Computed values

crystal  space group  case  method  remark  result  experiment
MgGaAlSe3Te  P1  -  HSE06  -  lattice constant a 5.836 Å; lattice constant b 5.951 Å; lattice constant c 6.791 Å; density 4.226 g/cm³; mean distance to the nearest neighbour 2.460 Å; mean distance from Se to its 3 nearest neighbours 2.475 Å  -
perovskite GdCrO3  -  -  PBEsol  not the ground state  lattice constant a 5.521 Å; lattice constant b 7.555 Å; lattice constant c 5.265 Å; density 7.781 g/cm³; mean distance to the nearest neighbour 2.031 Å; shortest distance between two atoms 1.967 Å  a = 5.527, b = 7.614, c = 5.319 Å (powder, 295 K, X-ray Rietveld, on the paper's own axes), density 7.662 g/cm³ (perovskite, from unit-cell volume)
Ga4Al3P7  I-4m2  Si substituting for P (site 3 of 4), 14.3% Si  r2SCAN  -  lattice constant a 3.844 Å; lattice constant c 39.24 Å; mean distance from the doped site to its 4 nearest neighbours 2.479 Å; change in volume per atom 1.525 %  -
V5Cu  C2/m  silver substitutional on copper (Ag_{Cu}), 1 in 4  r2SCAN  -  lattice constant a 4.328 Å; lattice constant b 12.09 Å; lattice constant c 3.025 Å; mean distance from the doped site to its 14 nearest neighbours 2.801 Å; change in volume per atom 1.758 %  -
Sn5Ge8C  Cm  silicon substitutional on tin (Si_{Sn}) (site 5 of 5), 1 in 15  r2SCAN  -  lattice constant a 7.144 Å; lattice constant b 4.125 Å; lattice constant c 23.75 Å; mean distance from the doped site to its 4 nearest neighbours 2.409 Å; change in volume per atom -1.585 %  -
SnPS3  P21/c  Si substituting for P, 1 in 8  r2SCAN  -  lattice constant a 6.583 Å; lattice constant b 7.543 Å; lattice constant c 11.51 Å; mean distance from the doped site to its 4 nearest neighbours 2.142 Å; change in volume per atom -1.358 %  -
SnS2  Fd-3m  iodine substitutional on sulfur (I_{S}), 1 in 32  r2SCAN  -  lattice constant a 10.48 Å; mean distance from the doped site to its 3 nearest neighbours 3.016 Å; change in volume per atom 1.353 %  -
K2Ag2ZrTe4  C2  -  r2SCAN  -  lattice constant a 6.470 Å; lattice constant b 14.75 Å; lattice constant c 6.461 Å  -
FeGa5  I4/mcm  -  PBEsol  -  lattice constant a 6.261 Å; lattice constant c 9.447 Å  -
La2Se3  P21/m  -  HSE06  -  lattice constant a 8.352 Å; lattice constant b 4.273 Å; lattice constant c 8.536 Å  -
FePtNi2  I4/mmm  -  r2SCAN  -  lattice constant a 3.663 Å; lattice constant c 21.89 Å  -
Mg2Zn6S5Se3  P3m1  aluminum substitutional on zinc (Al_{Zn}) (site 3 of 6), 1 in 18  r2SCAN  -  lattice constant a 3.948 Å; lattice constant c 25.74 Å; mean distance from the doped site to its 4 nearest neighbours 2.341 Å; change in volume per atom 0.943 %  -
V3CoGaSe8  R3m  -  PBEsol  -  lattice constant a 7.019 Å; lattice constant c 17.23 Å  -
Y4Al4O11  Pm  zirconium substitutional on yttrium (Zr_{Y}) (site 1 of 4), 1 in 8  r2SCAN  -  lattice constant a 5.160 Å; lattice constant b 7.318 Å; lattice constant c 5.344 Å; mean distance from the doped site to its 8 nearest neighbours 2.343 Å; change in volume per atom -0.294 %  -
Cr2B  I4/mcm  Cl substituting for B, 25% Cl  r2SCAN  -  lattice constant a 5.150 Å; lattice constant c 4.397 Å; mean distance from the doped site to its 10 nearest neighbours 2.254 Å  -
chalcopyrite MgSiP2  -  rhodium substitutional on magnesium (Rh_{Mg}), 1 in 16  r2SCAN  -  lattice constant a 5.708 Å; lattice constant c 10.14 Å; mean distance from the doped site to its 4 nearest neighbours 2.342 Å; change in volume per atom -0.951 %  -
Zr5FeSb3  P63/mcm  tin substitutional on antimony (Sn_{Sb}), 1 in 12  PBEsol  -  lattice constant a 8.547 Å; lattice constant c 5.725 Å; mean distance from the doped site to its 13 nearest neighbours 3.163 Å; change in volume per atom 0.162 %  -
SrCa2Zn2Ga7  R-3m  -  PBEsol  -  lattice constant a 5.597 Å; mean distance from Zn to its 6 nearest neighbours 2.667 Å; mean distance from Ga to its 6 nearest neighbours 2.730 Å  -
K2Sb2SeTe3  P1  -  r2SCAN  -  lattice constant a 6.798 Å; lattice constant b 7.017 Å; lattice constant c 7.680 Å  -
La6SiP2S3  C2/m  -  r2SCAN  -  lattice constant a 18.55 Å; lattice constant b 4.265 Å; lattice constant c 8.507 Å  -
K4Au7Ge2  R-3m  silicon substitutional on germanium (Si_{Ge}), 1 in 4  r2SCAN  -  lattice constant a 6.486 Å; lattice constant c 27.90 Å; mean distance from the doped site to its 4 nearest neighbours 2.389 Å; change in volume per atom -1.160 %  -
Sc3Ru2Ni  P4/mmm  manganese substitutional on nickel (Mn_{Ni}), 1 in 4  r2SCAN  -  lattice constant a 3.221 Å; lattice constant c 9.447 Å; mean distance from the doped site to its 14 nearest neighbours 2.971 Å; change in volume per atom 1.720 %  -
WAl4  P1  bismuth substitutional on tungsten (Bi_{W}) (11-fold site), 1 in 6  r2SCAN  -  lattice constant a 5.266 Å; lattice constant b 5.321 Å; lattice constant c 9.331 Å; mean distance from the doped site to its 11 nearest neighbours 2.995 Å; change in volume per atom 4.431 %  -
Hg4ZnSe5  I-4m2  Ag substituting for Zn, 1 in 5  r2SCAN  -  lattice constant a 4.301 Å; lattice constant c 30.49 Å; mean distance from the doped site to its 4 nearest neighbours 2.638 Å; change in volume per atom 0.459 %  -
Y2Ni3IrGe4  P-4m2  -  r2SCAN  -  lattice constant a 4.038 Å; lattice constant c 9.875 Å  -
In4Au3SnBi  P3m1  cadmium substitutional on indium (Cd_{In}) (site 2 of 4), 1 in 16  r2SCAN  -  lattice constant a 4.657 Å; lattice constant c 11.87 Å; mean distance from the doped site to its 4 nearest neighbours 2.884 Å; change in volume per atom -0.322 %  -
Nb5Te4  I4/m  Rh substituting for Nb (12-fold site), 1 in 15  r2SCAN  doubtful: the cells may differ in a second way, such as a distortion that only some of them made, so their differences needn't come from the stated change  lattice constant a 10.34 Å; lattice constant c 4.020 Å; mean distance from the doped site to its 12 nearest neighbours 2.885 Å; change in volume per atom 7.603 %  -
CaRh4P3  P4/mmm  Pt substituting for Rh, 1 in 16  r2SCAN  -  lattice constant a 3.966 Å; lattice constant c 7.634 Å; mean distance from the doped site to its 4 nearest neighbours 2.454 Å; change in volume per atom 0.336 %  -
Zr3Au2In  P4/mmm  W substituting for Zr (next to 4 Au, 4 In and 4 Zr), 1 in 12  r2SCAN  -  lattice constant a 3.095 Å; lattice constant c 12.50 Å; mean distance from the doped site to its 12 nearest neighbours 3.018 Å; change in volume per atom -1.956 %  -
BaSiO3  P212121  tin substitutional on silicon (Sn_{Si}), 1 in 8  HSE06  -  lattice constant a 4.564 Å; lattice constant b 5.714 Å; lattice constant c 12.67 Å; mean distance from the doped site to its 4 nearest neighbours 1.950 Å; change in volume per atom 2.103 %  -
SnGe4S2Se3  R3m  -  PBEsol  -  lattice constant a 3.907 Å; lattice constant c 49.33 Å; density 5.425 g/cm³; mean distance to the nearest neighbour 2.662 Å; shortest distance between two atoms 2.587 Å  -
InS  Pnnm  silicon substitutional on sulfur (Si_{S}), 1 in 16  r2SCAN  -  lattice constant a 4.988 Å; lattice constant b 10.52 Å; lattice constant c 3.971 Å; mean distance from the doped site to its 3 nearest neighbours 2.437 Å; change in volume per atom 4.881 %  -